We ran PBE+D3(BJ) on Al1 Ga2 In1 Se6 (space group R3) ((0001) plane strained biaxially by +2.4%) and found that its theoretical band gap E_g is 0.00 eV.
When Mg1 Se3 Zn2 (space group P3m1) is calculated with PBE, the static k value is 9.6.
When Al1 As2 Ga2 N1 (space group Imm2) is calculated with PBEsol (remark: without LO-TO splitting), the highest phonon wavenumber at q = 0 (without LO–TO splitting) is 485 1/cm.
When O6 Ru1 Sr2 Ti1 (space group P4/mcc) is calculated with WC, the DOS within ~0.4 eV of E_F is 0.376 states/eV per atom.
We ran MACE-MPA-0+D3(BJ) (machine-learned potential) on ordered In0.5Ga0.5N (space group P3m1) (P3m1-type order, 25% pairs of dissimilar atoms) and found that its cell volume per atom is 13.6 Å³ per atom.
When ordered Hf0.5Zr0.5S2 (space group P-3m1) is calculated with LDA, the theoretical direct gap E_g,dir is 1.338 eV.
When C1 Hf1 N1 Zr1 (space group R3m) (with the lattice vectors of TiHfCN) is calculated with r2SCAN, the DOS within ~0.2 eV of E_F is 0.199 states/eV per atom and the mean carrier speed at the Fermi energy is 9.706 10⁵ m/s.
When Al1 Ga1 N4 Sc2 (space group Cm) is calculated with r2SCAN+rVV10, the theoretical direct gap E_g,dir is 1.930 eV.
When NaZnHBr2 (space group Pmmm) is calculated with PBEsol, the mass density is 4.268 g cm⁻³, the ⟨d_NN⟩ is 2.400 Å, the length of lattice vector a is 3.510 Å, the unit-cell parameter b is 3.736 Å, the c-axis length is 7.393 Å and the average nearest-neighbor distance at the 2-coordinate Br site is 2.690 Å.
We ran MACE-MPA-0 (machine-learned potential) on Co1 Ru2 W1 (space group P4/mmm) and found that its B_0 is 312 GPa.
We ran LDA on O3 Pb1 V1 (space group P4mm) (opposite spins on successive (001) layers) (remark: doubtful: it includes the strain energy of another functional's geometry) and found that its energy relative to the ferromagnetically initialized configuration is 24.42 meV per V atom.
When As1 O4 Sb1 (space group Pnna) is calculated with PBE0, the theoretical band gap E_g is 4.19 eV.
When fcc Er (uniaxial strain ∥ [001]: -0.8%) is calculated with r2SCAN+D4, the total magnetic moment per atom is 2.94 Bohr magnetons per atom. When unstrained Er (P63/mmc) is measured, the saturation moment per atom is 9.1 μB (0 K).
We ran MACE-MPA-0 (machine-learned potential) on Ge2 Hf1 O8 Si1 (space group C2/m) (remark: without LO-TO splitting) and found that its highest phonon wavenumber at q = 0 (without LO–TO splitting) is 812 1/cm.
When C1 Ge2 O2 (space group I-4m2) is calculated with PBE+D3(BJ) (remark: doubtful), the hole effective mass (harmonic mean over directions) is 0.653 m₀, the isotropic shear modulus μ (Hill approximation) is 43.93 GPa, the Hill-averaged Young's modulus is 107.5 GPa, the elastic tensor component C44 is 19.23 GPa and the Hill-averaged Poisson ratio is 0.224.
When rosiaite (PbSb2O6) is calculated with MACE-MPA-0 (machine-learned potential), the cell volume per atom is 15.3 Å³ per atom. Experimentally, PbSb2O6 (P-31m) has a volume of 14.54 Å³/atom (diffraction).
We ran r2SCAN on Fe2 O7 Si2 (space group C2/c) and found that its total magnetic moment per atom is 0.00 Bohr magnetons per atom.
We ran r2SCAN+rVV10 on La2NiZnSb4 (space group P-4m2) and found that its DOS within ~0.2 eV of E_F is 0.317 states/eV per atom.
We ran PBEsol on willemite-II Si3N4 (shear strain of +3.38% between the [001] and [110] directions) and found that its electron effective mass m* is 0.80 m₀. In experiments on Si3N4 (amorphous), the electron mass is 0.5 m_e (film, approximate value).
When ordered CdSe0.75Te0.25 (space group P3m1) (uniaxial strain ∥ [0001]: +1.5%) is calculated with r2SCAN+SOC, the theoretical direct gap E_g,dir is 0.225 eV.
We ran SevenNet-0 (machine-learned potential) on As2 Ca4 S1 (space group P3m1) and found that its cell volume per atom is 36.7 Å³ per atom.
When Pt3 Ru1 Si4 Zr4 (space group Pm) (uniaxial strain ∥ [010]: +3%) is calculated with SevenNet-0 (machine-learned potential), the cell volume per atom is 16.7 Å³ per atom.
When ordered PtGe0.375Si0.625 (space group Pm) ((001) plane strained biaxially by -1%) is calculated with SevenNet-l3i5 (machine-learned potential), the cell volume per atom is 16.0 Å³ per atom.
We ran LDA on Co1 Er1 H6 V2 (space group Amm2) (remark: not the ground state) and found that its DOS within ~0.2 eV of E_F is 1.405 states/eV per atom, its spin polarisation near the Fermi level is -63.03 % and its highest spin magnetic moment among all atomic sites is 2.476 μB.
We ran HSE06@PBE on O2 Si1 (space group P6422) ((0001) plane strained biaxially by -1.6%) and found that its theoretical band gap E_g is 7.45 eV. Experimentally, unstrained O2 Si1 (hexagonal, P3121) has a band gap of 8.9 eV (direct).
When Th2Ag (space group I4/mcm) is calculated with PBEsol, the elastic tensor component C33 is 112.5 GPa, the elastic tensor component C44 is 35.09 GPa, the Hill-averaged Poisson ratio is 0.347, the longitudinal sound speed in the polycrystalline material is 3.180 km/s, the shear sound speed (polycrystalline) is 1.540 km/s and the Θ_D (elastic) is 172.3 K.
When ordered Sc0.5In0.5N (space group P3m1) (under biaxial strain of -3% in the (0001) plane, other dimensions fixed) is calculated with r2SCAN (remark: without LO-TO splitting), the highest phonon wavenumber at q = 0 (without LO–TO splitting) is 621 1/cm.
We ran MACE-MPA-0 (machine-learned potential) on stannite Cu2ZnGeSe4 (space group I-42m) ((001) plane strained biaxially by +1%) and found that its E(ε) − E(0) is 0.908 meV atom⁻¹ and its mean in-plane stress σ_∥ (positive = tensile) is 0.638 GPa.
When a 2D sheet of Ag1 Bi1 Cl4 (uniaxially strained by +4% along a shortest lattice vector) is calculated with PBE (remark: doubtful), the hole effective mass (harmonic mean over directions) is 1.682 m₀.
We ran PBE on O2 Pb1 S1 Ti1 (space group P4/mmm) and found that its theoretical band gap E_g is 0.27 eV.
We ran SevenNet-l3i5 (machine-learned potential) on Ga2 Mg1 S2 Se2 (space group C2) and found that its B_0 is 35 GPa.
We ran SevenNet-0 (machine-learned potential) on Au2ZnSnS4 (space group I-4) and found that its cell volume per atom is 24.1 Å³ per atom.